Simulation summary

| formula | space group | theory | volume per atom [Å^3/atom] | experiment |
|---|---|---|---|---|
| L12 TiPd3 | Pm-3m | WC | 14.6 | volume 13.94 Å³/atom (diffraction) |
| ordered Si0.5Ge2.5P4 | No. 6 | DFT-PBEsol | 22.3 | - |